First-principles data

crystal & symmetry & case & experimental value & functional & remark & result \\
\hline
monoclinic InGa$_{3}$Al$_{2}$As$_{2}$Sb$_{4}$ & C2, monoclinic & - & - & r²SCAN & - & volume 22.6 Å³/atom \\
NiHfO3 & R-3 & - & - & GGA-PBE & - & net moment 0.40 μB/atom \\
tetragonal RuAl$_{2}$ & I4/mmm, tetragonal & Al$_\text{Ru}^{0}$, 27-atom host supercell, Al-rich regime & - & SevenNet-l3i5 (machine-learned potential) & - & defect formation energy 0.29 eV \\
rhombohedral ordered PbS$_{0.6}$Te$_{0.4}$(11$\bar{2}$0) & R$\bar{3}$m, rhombohedral & 4.3 Å thick layer & - & PET-MAD-S 1.6 (machine-learned potential) & - & surface energy 0.20 J/m2 \\
tetragonal Fe$_{2}$Ni(110) & I4/mmm, tetragonal & 8.8 Å thick layer & - & GGA-PBE & - & computed band gap 0.00 eV \\
tetragonal KMgAs(100) & P4/nmm, tetragonal & 6.9 Å thick layer & - & RPBE & - & computed band gap 0.64 eV \\
rhombohedral PbSnSTe & R3m, rhombohedral & - & - & PBE0 & - & computed widest gap near the Fermi level 1.239 eV; computed gap between filled and empty levels 1.239 eV \\
tetragonal Co$_{2}$Pd(110) & I4/mmm, tetragonal & 7.5 Å thick layer & - & GGA-PBE & - & density of states within about 0.2 eV of the Fermi level 1.101 states/eV per atom; spin polarisation near the Fermi level -69.80 %; largest spin moment on one atom 1.994 μB \\
orthorhombic BaCaTi$_{2}$O$_{6}$ & Amm2, orthorhombic & V$_\text{Ti}^{0}$, 30-atom cell, μ$_{i}$ = μ$_{i}$(pure element) & - & GGA-PBE & - & defect formation energy 11.48 eV \\
tetragonal ZrOSe(100) & P4/nmm, tetragonal & 9.1 Å thick layer & - & GGA-PBE & - & computed smallest direct gap 1.073 eV \\
PtCu & - & film with its surfaces parallel to the (11$\bar{2}$0) planes, film thickness ~10 Å, {110}-oriented with respect to the parent cubic axes, Ag in place of the outermost Cu & - & GGA-PBE & - & density of states within about 0.2 eV of the Fermi level 0.623 states/eV per atom \\
3R-MoS$_{2}$ & R3m, rhombohedral & 2D slab, 1-layer slab & - & r²SCAN+D3(BJ) & - & computed smallest direct gap 1.816 eV \\
tetragonal Y$_{2}$BiO$_{2}$ & I4/mmm, tetragonal & V$_\text{O}^{0}$, 25-atom cell, μ$_{i}$ = μ$_{i}$(pure element) & - & r²SCAN+D3(BJ)-ATM & doubtful: it includes the strain energy of another functional's geometry & defect formation energy 6.65 eV \\
TiAl2 & - & (010) film, about 12 Å thick, with Ir for the outermost Al & - & GGA-PBE & - & work function 4.13 eV \\
YTiSi & P4/nmm & (100) surface, 6.1 Å film & - & GGA-PBE & - & mean distance to the nearest neighbour 2.716 Å; distance between the film's outermost nuclei 3.916 Å; shortest distance between two atoms 2.590 Å \\
3R-Nb$_{2}$CS$_{2}$ & - & 2D slab, 3 ML & - & GGA-PBE & - & density of states within about 0.2 eV of the Fermi level 0.303 states/eV per atom \\
AuCu I(110) & - & 8.2 Å thick layer & - & GGA-PBE & doubtful & density of states within about 0.2 eV of the Fermi level 0.227 states/eV per atom \\
cubic ordered In$_{0.5}$Ga$_{0.5}$ & Pm$\bar{3}$m, cubic & - & - & r²SCAN & - & density of states within about 0.2 eV of the Fermi level 0.398 states/eV per atom; mean Fermi velocity 14.97 10⁵ m/s \\
trigonal SnGe$_{2}$(10$\bar{1}$1) & P$\bar{3}$m1, trigonal & 6.9 Å thick hydrogen-passivated film & - & GGA-PBEsol & - & electron affinity 4.22 eV \\
As$_{2}$S$_{3}$ & - & 2D slab & - & HSE & - & computed widest gap near the Fermi level 2.822 eV; computed gap between filled and empty levels 2.822 eV \\
cubic HfCoSi(110) & F$\bar{4}$3m, cubic & 8.2 Å thick layer & - & r²SCAN+rVV10 & - & net moment 0.00 μB/atom \\
monoclinic SnPtS$_{4}$ & C2/m, monoclinic & - & - & PBE+D3(BJ) & - & lattice constant a 12.91 Å; lattice constant b 3.607 Å; lattice constant c 12.45 Å; density 5.869 g/cm³; mean distance to the nearest neighbour 2.446 Å; β of the conventional cell 120.4 ° \\
tetragonal SnPbS$_{2}$ & P4/mmm, tetragonal & - & SnPbS2 (Pnma): optical gap 1.05 eV & r²SCAN & - & computed band gap 0.00 eV \\
cubic MnGa(001) & P2$_{1}$3, cubic & 4.7 Å thick layer & - & GGA-PBEsol & - & mean distance to the nearest neighbour 2.454 Å; distance between the film's outermost nuclei 3.176 Å; shortest distance between two atoms 2.454 Å \\
CoPt2Ni2 & Imm2 & - & - & GGA-PBEsol & - & lattice constant a 2.634 Å; lattice constant b 3.597 Å; lattice constant c 13.17 Å; density 15.08 g/cm³; mean distance to the nearest neighbour 2.452 Å; shortest distance between two atoms 2.384 Å \\
Al2Cu & Pmmm & neutral Al vacancy (next to 8 Al and 4 Cu), 36-atom cell & - & GGA-PBEsol & - & mean outward shift of the defect site's first shell of neighbours -0.059 Å; largest shift of a host atom 0.223 Å \\
rhombohedral ordered Hf$_{0.6}$Zr$_{0.4}$N & R$\bar{3}$m, rhombohedral & - & - & GGA-PBEsol & - & density of states within about 0.4 eV of the Fermi level 0.316 states/eV per atom \\
Ga2SeS & P-6m2 & P substituting for S, 1 in 8 & - & r²SCAN+D3(BJ) & doubtful: the moment doesn't fit the electron count, so bands are partly filled on this k-mesh & net spin moment of the cell 0.555 μB; largest spin moment on one atom 0.085 μB \\
rhombohedral ordered Sn$_{0.25}$Ge$_{0.75}$(11$\bar{2}$0) & R3m, rhombohedral & 12.7 Å thick hydrogen-passivated film & - & RPBE & - & electron affinity 4.05 eV \\
anhydrite (CaSO$_{4}$) & - & - & volume 12.73 Å³/atom (diffraction) & LDA & - & volume 12.0 Å³/atom \\
orthorhombic Sn$_{2}$Si$_{5}$Ge$_{7}$ & Imm2, orthorhombic & - & - & GGA-PBEsol & - & lattice constant a 4.036 Å; lattice constant b 28.24 Å; lattice constant c 5.702 Å \\
orthorhombic WTiO$_{4}$ & Pmma, orthorhombic & - & - & GGA-PBEsol & - & lattice constant a 3.933 Å; lattice constant b 3.827 Å; lattice constant c 8.957 Å; density 7.285 g/cm³; mean distance to the nearest neighbour 1.924 Å; shortest distance between two atoms 1.886 Å \\